Simulation summary

At the hybrid DFT (HSE06) level, PtCuF4 (platinum copper fluoride) [No. 71] (-1.5% uniaxial strain parallel to [100]) shows a theoretical band gap Eg of 0.00 eV.
At the rVV10 level, C14H10 [P21] shows a lowest zone-center optical phonon frequency (negative if imaginary) of 36.27 cm⁻¹.
According to hybrid DFT (HSE06), Zr2V3Cr [R-3m] has a theoretical band gap Eg of 0.00 eV.
At the HSE06+D3(BJ) level, HfTiSe4 [Cm] (remark: doubtful: it includes the strain energy of another functional's geometry) shows a formation enthalpy of -1.38 eV atom⁻¹.
At the DFT (r2SCAN) level, K6ZnCdH10 (potassium zinc cadmium hydride) [No. 121] (biaxial ε∥ = -1%, (001) plane) shows an electron band mass of 0.60 m₀.
According to DFT (r2SCAN), RbAlAsH [No. 186] has a Debye temperature from elastic wave velocities of 313.3 K.
According to DFT (PBEsol), Nb2MoPt intermetallic [No. 123] has a lowest zone-center optical phonon frequency (negative if imaginary) of 115.7 cm⁻¹.
At the OFR2 level, Sc3GaAlSb5 (scandium gallium aluminum antimonide) [No. 44] shows a directional harmonic mean hole mass ⟨1/mh*⟩⁻¹ of 0.780 m₀.
According to DFT (PBEsol), Pb3Cd2Se5 (lead cadmium selenide) [No. 166] has a theoretical band gap Eg of 0.26 eV.
According to r2SCAN+rVV10, Ni5Al6 intermetallic [No. 71] has a DOS near EF (about ±0.4 eV) of 0.389 states/eV per atom.
According to DFT (r2SCAN), PdAu2 intermetallic [No. 12] has a minimum first-shell distance around Pd of 2.830 Å and a longest Pd bond length in the first coordination shell of 2.900 Å.
At the HSEsol level, Y4AgAuZn2 intermetallic [No. 25] shows a DOS near EF (about ±0.2 eV) of 0.487 states/eV per atom.
According to HLE17, NiAs-type MgTe [P63/mmc] (+1% uniaxial strain along [1-100], other dimensions held) has a directional harmonic mean hole mass ⟨1/mh*⟩⁻¹ of 0.384 m₀.
According to DFT (PBEsol), IrCo5Ni [Cmmm] (+3% biaxial strain in the (100) plane) has a cell length a of 3.428 Å, a unit-cell parameter b of 25.23 Å, a cell length c of 3.635 Å, a density ρ of 11.53 g/cm3, an average nearest-neighbour interatomic distance of 2.458 Å and a minimum first-shell distance around Co of 2.427 Å.
At the vdW-DF-C09 level, Ba3CaSn2O9 (barium calcium tin oxide) [No. 164] (biaxial ε∥ = -3%, (10-10) plane) shows a DOS near EF (about ±0.4 eV) of 0.798 states/eV per atom.
At the SevenNet-l3i5 (machine-learned potential) level, Hf5Fe intermetallic [No. 12] shows a formation enthalpy of -0.10 eV atom⁻¹.
According to DFT (PBEsol), Pd5Cu [Cmmm] (+1.5% biaxial strain in the (001) plane) has a theoretical band gap Eg of 0.00 eV.
At the HISS level, SrLaVO4 (strontium lanthanum vanadium oxide) [No. 107] shows a net magnetic moment μ of 0.29 μ_B/atom.
At the DFT (r2SCAN) level, CaLaGdCu6 intermetallic [No. 194] shows a V/N of 19.4 Å³/atom.
According to LDA (VWN), CoPt5Cu4 intermetallic [No. 123] has a DOS near EF (about ±0.2 eV) of 0.919 states/eV per atom, a DOS spin polarization near EF of -19.36 % and a maximum local spin moment of 1.970 μB.
According to PET-MAD-S 1.6 (machine-learned potential), SbTlF6 [No. 148] has a C11 of 14.22 GPa, a C12 of 14.45 GPa, a C13 of 6.52 GPa, a C33 of 8.60 GPa and a C44 of 3.14 GPa.
According to rVV10+SOC, TiSi2-type TiGe2 (biaxial ε∥ = +1%, (010) plane) has a V/N of 16.9 Å³/atom. Experiment gives unstrained TiGe2 (Fddd) a volume of 15.97 Å³/atom (diffraction).
According to GLLB-SC, moissanite-6H (SiC) (shear strain of +1.8% between the [11-20] and [1-100] directions) has an electron band mass of 0.55 m₀. Measurements on unstrained SiC (6H, P63mc) find an electron mass of 0.69 m_e.
At the HSE12 level, Li2USe3 (lithium uranium selenide) [No. 12] shows a maximum local spin moment of 2.018 μB.
At the MACE-MPA-0 (machine-learned potential) level, HfWMn4 [P-3m1] shows a bulk modulus B of 202 GPa.
At the DFT (PBEsol) level, TaMoN (tantalum molybdenum nitride) [No. 129] (+1% uniaxial strain parallel to [001]) shows a DOS near EF (about ±0.2 eV) of 0.261 states/eV per atom, a total energy per atom referenced to zero strain of 1.623 meV atom⁻¹ and an axial stress under uniaxial loading (tensile positive) of 4.523 GPa.
According to MS0, Mg2HfPb [P4/mmm] (+4.5% shear strain between [100] and [001]) has a DOS near EF (about ±0.2 eV) of 0.452 states/eV per atom, an average Fermi velocity of 6.071 10⁵ m/s, a total energy per atom referenced to zero strain of 6.714 meV atom⁻¹ and a shear stress σs of 2.186 GPa.
At the DFT (PBEsol) level, Cu9InSn2 intermetallic [No. 123] shows a V/N of 13.8 Å³/atom.
At the GLLB-SC level, Cs4RbCuSb2 [R-3m] (+1% uniaxial strain along [1-100]) shows a theoretical smallest direct gap of 2.535 eV.
According to PBEsol+DMFT, Ni5Co2Sn intermetallic [No. 139] (P = 2.5 GPa) has a largest persistent d-electron local moment in the paramagnet of 1.144 μB, a maximum instantaneous local moment of a d shell of 1.708 μB and a mass enhancement m*/m of 2.470.
According to DFT (r2SCAN), HfTi5C4 [P3m1] (at 4 GPa) has a V/N of 12.4 Å³/atom.
At the hybrid DFT (HSE06) level, Ba2IrInO6 (barium iridium indium oxide) [No. 12] shows a theoretical band gap Eg of 0.57 eV.